[PBE] orthorhombic LaInO₃: volume per atom = 14.5 A^3/atom [measured: volume 13.97 Å³/atom (295 K, diffraction)]
[PBEsol] tetragonal In₂BP₂As [I4̄m2]: mean density of states in a window of roughly ±0.4 eV centred on E_F = 0.126 states/eV per atom
[r2SCAN] tetragonal W₃MoO₁₂ [P4], neutral tungsten vacancy (site 2 of 3), periodic cell with 32 atoms (remark: doubtful): total spin magnetic moment of the cell = 6 Bohr magnetons
[PBE] tetragonal AlPO₄ [I4̄], (100) slab, 7.6-Å-thick slab: ionization potential = 8.38 eV
[PET-OMat-S (machine-learned potential)] orthorhombic Au₄PbSiP₄ [Amm2]: highest Γ-point phonon frequency of the simulation cell = 501.9 cm^-1
[PBE] hexagonal WNbS₂Se₂ [P6̄m2], neutral tungsten self-interstitial, periodic cell with 24 atoms: mean density of states in a window of roughly ±0.4 eV centred on E_F = 0.382 states/eV per atom
[r2SCAN+D4] trigonal InGaAs₂ [P3m1]: theoretical energy band gap = 0.00 eV [measured: Ga0.5In0.5As (alloy, F-43m): band gap 0.72 eV (polycrystal, 300 K, direct, n = 5e16 to 2.5e18 cm-3, photoconductivity)]
[PBE] monoclinic Ti₄Mo₄C₅ [Cm], hafnium substitutional on titanium (site 2 of 3), 1 of 8 replaced: mean density of states in a window of roughly ±0.4 eV centred on E_F = 0.520 states/eV per atom
[PBE] TiCrAlC [P-3m1], (10-10) surface, 7.7 Å film (remark: doubtful): mean density of states in a window of roughly ±0.2 eV centred on E_F = 1.019 states/eV per atom
[r2SCAN] orthorhombic RuNiGe₂ [Pmn2₁], (010) slab, 5.6-Å-thick slab: E_surf = 2.44 J m⁻²
[PBE] YGa2, (11-20) film, about 8 Å thick, with Si for the outermost Ga (remark: doubtful): mean density of states in a window of roughly ±0.2 eV centred on E_F = 0.452 states/eV per atom
[PBE] vacancy-ordered double perovskite Cs₂PbCl₆ [Fm3̄m]: formation energy = -1.40 eV atom⁻¹